Calculated properties

ordered In0.5Ga0.5N (P3m1), -1.5% strain along the [11-20] axis, no transverse cell relaxation by GW (G0W0 from PBE) -> calculated smallest valence-to-conduction band gap at the same k-point 0.881 eV [experimental value: In0.5Ga0.5N (alloy, wurtzite, P63mc): band gap = 1.75 eV (film, 295 K, optical absorption)]
indium oxybromide (InOBr) (Pmmn), ε_[010] = +3%, uniaxial by GW (G0W0 from PBE) -> calculated smallest valence-to-conduction band gap at the same k-point 3.589 eV
ordered AlSb0.25As0.75 (P-43m), biaxially strained by +0.75% in the (001) plane by LDA+SOC -> calculated smallest valence-to-conduction band gap at the same k-point 0.479 eV
AuBiF4 (Cmmm) by PBE0@PBE -> calculated smallest valence-to-conduction band gap at the same k-point 2.648 eV
InGa2Al2P5 (R3m) by DFT-PBEsol -> calculated smallest valence-to-conduction band gap at the same k-point 1.286 eV
MoSeTe (P63mc) by DFT (LDA) -> calculated smallest valence-to-conduction band gap at the same k-point 1.225 eV
Ga2AlP3 (Cmc21), (100) biaxial strain, ε∥ = +2.4%, ε⊥ = 0 by HSE06@PBE -> calculated smallest valence-to-conduction band gap at the same k-point 2.319 eV
H2SO3 (P1) by vdW-DF-cx -> calculated smallest valence-to-conduction band gap at the same k-point 5.210 eV